Calculated properties

formula & symmetry & system & functional & energy above the Pourbaix hull at pH = 7 and E = 1.23 V [eV/atom] & mole fraction of constituent elements other than O and H leached or evolved as gas at 1.23 V, pH 7 [%] & volume ratio of oxygen-containing solid products to the parent phase at pH 7 and 1.23 V \\
\hline
SrLiO & P4/nmm & pH: 7 & a Pourbaix diagram (r²SCAN, with tabulated energies of ions and oxides) & 2.09 & 100 & 0.0 \\
Au$_{2}$Pd$_{4}$Ag$_{4}$Po$_{4}$Te$_{7}$ & C2/m & pH: 7 & a Pourbaix diagram (r²SCAN+rVV10, with tabulated energies of ions and oxides) & 1.87 & 52 & 0.5 \\
Nb$_{16}$Ca$_{12}$Ba$_{3}$RbO$_{48}$ & Fm$\bar{3}$ & pH: 7 & a Pourbaix diagram (r²SCAN, with tabulated energies of ions and oxides) & 0.47 & 25 & 0.9 \\